We ran PBEsol on VTa3 (space group P4/mmm) (on the lattice of VW3) and found that its theoretical energy band gap is 0.00 eV.
We ran GW (G₀W₀@r2SCAN) on YAgTiS4 (space group Imma, orthorhombic) (in the unit cell of YAgHfS4) and found that its theoretical energy band gap is 1.17 eV.
When Ta2Ru (space group I4/mcm, tetragonal) is calculated with HSEsol, the theoretical energy band gap is 0.00 eV.
When cesium bismuth bromide perovskite ((0001) biaxial strain, ε∥ = +3%, ε⊥ = 0) is calculated with r2SCAN, the theoretical energy band gap is 2.93 eV. Experimentally, unstrained Cs3Bi2Br9 (layered vacancy-ordered perovskite, P-3m1) has an optical gap of 2.46 eV (powder, UV-vis reflectance).
When Pt3Ag2Cu (space group P-3m1) is calculated with HSEsol, the theoretical energy band gap is 0.00 eV.
We ran r2SCAN on TlPS3 (space group Immm, orthorhombic) and found that its theoretical energy band gap is 2.02 eV.
We ran LDA (VWN) on K2ScH5 (space group P4/mmm) (on the lattice of K2AlH5) and found that its theoretical energy band gap is 1.52 eV.
When ordered Zn0.5Hg0.5Se0.5Te0.5 (space group P3m1, trigonal) (+1.5% equibiaxial strain in (001)) is calculated with B1WC, the theoretical energy band gap is 0.28 eV.
When Ta4NiCo (space group I422) is calculated with optB88-vdW, the theoretical energy band gap is 0.00 eV.
We ran GW (G₀W₀@HSE06) on KLi2F3 (space group Immm, orthorhombic) and found that its theoretical energy band gap is 11.86 eV.
When GaAl5Sb6 (space group C222, orthorhombic) is calculated with M08-HX, the theoretical energy band gap is 3.38 eV.
When TiPtAg (space group I4mm) is calculated with HSE06, the theoretical energy band gap is 0.00 eV.
When Ti3ZrC4 (space group P-6m2) (on the lattice of Hf3ZrC4) is calculated with HSE12+SOC, the theoretical energy band gap is 0.00 eV.
When YSc2GaN4 (space group Pm, monoclinic) is calculated with GW (G₀W₀@PBEsol), the theoretical energy band gap is 2.51 eV.
We ran HSE06 on PtCo2NiGe2 (space group Pmm2, orthorhombic) (remark: doubtful: the cell isn't fully relaxed) and found that its theoretical energy band gap is 0.00 eV.
We ran HSE06 on α-tin(II) sulfide and found that its theoretical energy band gap is 1.37 eV. Experiment gives it a band gap of 1.08 eV (300 K, optical absorption).